Computed values

| crystal | space group | expt. | theory | remark | result |
|---|---|---|---|---|---|
| GeBi2SeTe3 | No. 160 | - | ωB97X | doubtful | calculated Eg 4.2 eV |
| paratellurite (tellurium dioxide) | - | electronic permittivity 5.38 (alpha, tetragonal paratellurite, single crystal, along c, 300 K, FT-IR reflectance), refractive index 2.26 (at 633 nm), size of the birefringence 0.16 (paratellurite, single crystal, at 589 nm) | r2SCAN+D3(BJ)-ATM | - | one-third of the trace of the high-frequency dielectric tensor 5.008; polarization-averaged long-wavelength refractive index 2.238; birefringence n∥ − n⊥ relative to the optic axis 0.142 |
| Bi3SbSe3Te3 | No. 160 | - | sX-LDA | - | calculated Eg 0.5 eV |
| tantalum arsenide | No. 189 | - | HSE06 | - | formation energy from the elements 0.0 eV atom⁻¹ |